Calculated properties

When TaSiSb in P4/nmm is calculated with r2SCAN meta-GGA, the volume is 18.2 Å³/atom. When BePbRbBr5 in C2/c, monoclinic is calculated with r2SCAN+rVV10, the volume is 34.0 Å³/atom. We ran r2SCAN meta-GGA on InCoMn2 in Imm2, orthorhombic and found that its volume is 15.1 Å³/atom. We ran r2SCAN+U on Fe2DyBaO5 in Pmma, orthorhombic and found that its volume is 13.0 Å³/atom. Measurements on it find a volume of 12.99 Å³/atom (diffraction). We ran r2SCAN meta-GGA on Sn4Ni8MgSr in I422, tetragonal and found that its volume is 16.2 Å³/atom. When Sr2H3F in Pmc21, orthorhombic is calculated with r2SCAN meta-GGA, the volume is 14.5 Å³/atom. We ran r2SCAN+rVV10 on C28H22Ag2Cl2O8 in P-1, triclinic and found that its volume is 9.9 Å³/atom. When Sn2ZnLa3 in Pnma, orthorhombic is calculated with r2SCAN meta-GGA, the volume is 31.0 Å³/atom. We ran r2SCAN+rVV10 on K3PS3 in P213, cubic and found that its volume is 28.2 Å³/atom. When Ta3TiSc3N8 in R-3m, rhombohedral is calculated with r2SCAN meta-GGA, the volume is 11.2 Å³/atom. When TaNbRu2 in P4/mmm is calculated with r2SCAN meta-GGA, the volume is 15.9 Å³/atom. When AgCuRuO4 in Imma is calculated with r2SCAN meta-GGA, the volume is 12.1 Å³/atom. We ran r2SCAN+rVV10 on GdTeAt in Pmmn, orthorhombic and found that its volume is 40.2 Å³/atom. We ran r2SCAN meta-GGA on Ir3MnZr4 in I4/mmm, tetragonal and found that its volume is 18.1 Å³/atom. When Zr3Sc in Imm2, orthorhombic is calculated with r2SCAN meta-GGA, the volume is 23.6 Å³/atom. When YYbGe2O7 in C2, monoclinic is calculated with r2SCAN meta-GGA, the volume is 13.8 Å³/atom. We ran r2SCAN meta-GGA on InPtPd4Ge in P4/mmm, tetragonal and found that its volume is 16.2 Å³/atom. We ran r2SCAN+rVV10 on Na2K2P2S6 in C2/m, monoclinic and found that its volume is 25.1 Å³/atom. When NiRb2As2 in Cmcm, orthorhombic is calculated with r2SCAN+rVV10, the volume is 28.1 Å³/atom. When In2Ag6Sr in P4/mmm, tetragonal is calculated with r2SCAN meta-GGA, the volume is 22.0 Å³/atom. When C26H22N4O4 in P-1, triclinic is calculated with r2SCAN+rVV10, the volume is 9.4 Å³/atom. We ran r2SCAN meta-GGA on IrLaPH in P4/nmm, tetragonal and found that its volume is 16.4 Å³/atom. We ran r2SCAN meta-GGA on In2ScY3 in Cmmm, orthorhombic and found that its volume is 27.2 Å³/atom. When Fe5CaSi3 in Cmcm, orthorhombic is calculated with r2SCAN meta-GGA, the volume is 14.6 Å³/atom. When MgCa2Ba2 in I4/mmm, tetragonal is calculated with r2SCAN meta-GGA, the volume is 47.2 Å³/atom. We ran r2SCAN+rVV10 on CrPSe3S in C2/m and found that its volume is 22.4 Å³/atom. We ran r2SCAN meta-GGA on Sc5YP6 in C2/m, monoclinic and found that its volume is 19.5 Å³/atom. We ran r2SCAN meta-GGA on BaPt6B2 in P6/mmm and found that its volume is 17.3 Å³/atom. When Ga4InAg3La2 in P-4m2, tetragonal is calculated with r2SCAN meta-GGA, the volume is 21.6 Å³/atom. When SnInScBr6 in P312, trigonal is calculated with r2SCAN+rVV10, the volume is 34.4 Å³/atom. When PdMoZrHf in P4mm, tetragonal is calculated with r2SCAN meta-GGA, the volume is 18.3 Å³/atom. When RuSbP in Pmn21, orthorhombic is calculated with r2SCAN meta-GGA, the volume is 17.9 Å³/atom.